B36 N36 Ni1 (space group P3m1), neutral boron vacancy by r2SCAN+rVV10 → change of the net moment by a vacancy 1 μB
R8 Sn (space group R-3) by GGA-PBEsol → formation energy 0.1 eV/atom [observed: Sn (α, cubic, Fd-3m): formation enthalpy -2 kJ/mol (relative to β-Sn)]
Ca4 O9 V2 (space group P21/c) by the study of doping limits (r2SCAN, against HSE06's band edges) → n-type doping limit below the conduction-band bottom 0.79 eV
Ni2 Sb1 Sn1 (space group Pmmn) by r2SCAN+rVV10 → density 8.84 g/cm³, energy above competing phases -8 meV/atom, cohesive energy 4.30 eV/atom, states at Fermi level 0.49 per eV per atom
Hf16 O48 Os1 Zn15(110) surface (space group P1) by r2SCAN meta-GGA (remark: may be polar) → surface energy 1.6 J/m2
Er4 N4 W1 (space group I4/m), O at infinite dilution by r2SCAN meta-GGA → heat of solution of O on N's site -6.54 eV, heat of solution of O on N's site at saturation 0.57 eV, change of volume by one atom of O on N's site -0.7 Å³
La1 N5 Zr3(130) surface (space group Cmcm) by r2SCAN meta-GGA → ionization potential 3.5 eV
CrMnSi2 (space group P21), (210) surface by r2SCAN+rVV10 → surface energy 2.3 J/m2
ordered Ga0.8Al0.2N (space group P-4m2) by r2SCAN+rVV10 → calculated band gap 2.5 eV [observed: Ga0.8Al0.2N (alloy, wurtzite, P63mc): band gap 3.88 eV (film, 295 K, optical transmission)]
Ba5 Nb3 O17 Rb3 Ti1 (space group P1) by derived from HSE06, and from the study of self-trapping (r2SCAN, with the carrier's self-interaction removed) → calculated band gap less the depth of the self-trapped hole's level 2.66 eV
Al8As6S3 (space group Cmc21) by r2SCAN+rVV10 → volume 23 Å³/atom
LiCuAl2O4 (space group P-3m1), (01-13) surface by r2SCAN meta-GGA → surface energy 1.4 J/m2
O18 Ru8 Sr3 (space group C2/m) by r2SCAN meta-GGA → formation energy -1.5 eV/atom
B2 Ir3 La1(11-21) surface (space group P6/mmm) by r2SCAN+rVV10 → surface energy 2.0 J/m2
N2 Si1 Ti4(130) surface (space group Cmcm) by r2SCAN meta-GGA → work function 3.8 eV
N1 Y1 Zr2 (space group P-3m1) by r2SCAN meta-GGA → density 5.99 g/cm³, energy above competing phases 106 meV/atom, cohesive energy 6.00 eV/atom, states at Fermi level 0.42 per eV per atom
Li1 O1 Rb1 (space group P21/m) by HSE06 hybrid DFT → formation energy -1.4 eV/atom
Al6 Os4 Si1 Zn1 (space group P2) by r2SCAN meta-GGA → formation energy -0.5 eV/atom
Cu23 O12 (space group P-3m1) by HSE06 hybrid DFT → largest atomic moment 0.12 μB, magnetisation 0.03 T
Zn7BeTeSe7 (space group P1) by HSE06 hybrid DFT → calculated band gap with spin-orbit coupling 2.37 eV
roquesite (copper indium sulfide), (101) face by r2SCAN+rVV10 → surface energy 0.7 J/m2
As2 La3 Se1 (space group Immm) by r2SCAN meta-GGA → volume 29 Å³/atom
F6 Li2 V1 (space group P2/m) by r2SCAN meta-GGA → calculated least direct gap 0.53 eV
Mo4 Sc1 Zr1 (space group F-43m) by r2SCAN meta-GGA → magnetic moment 0.0 μB/atom
Ti3SnO (space group Pm-3m), (100) surface by r2SCAN+rVV10 → surface energy 1.6 J/m2
Cu1 Li1 (space group P4/nmm) by r2SCAN+rVV10 → magnetic moment 0.0 μB/atom
tantalum pentoxide (space group P42/mmc) by r2SCAN meta-GGA → density 7.60 g/cm³, energy above competing phases 9 meV/atom, cohesive energy 7.38 eV/atom [observed: Ta2O5 (phase not stated): density 8.2 g/cm³ (given as specific gravity); Ta2O5 (rhombic): cohesive energy 7.1745 eV per atom (0 K)]
B8 Pb2 Zr5 (space group P-6m2) by r2SCAN meta-GGA → formation energy -0.9 eV/atom
Cd2TeSe (space group P3m1) by r2SCAN+rVV10 → volume 31 Å³/atom
Hg1 K1 Te3 Y1 (space group Cmcm) by r2SCAN+rVV10 → volume 34 Å³/atom
aluminum oxyhydroxide (space group C2/m) by GGA-PBEsol → formation energy -2.3 eV/atom [observed: AlO(OH) (boehmite, Cmcm): formation enthalpy -995.5 kJ/mol (298.15 K)]
L12 FePd3 (space group Pm-3m), interstitial H by r2SCAN meta-GGA → change of the cell's net moment with one H atom added -0.22 μB, net moment lost on adding one H atom 0.22 μB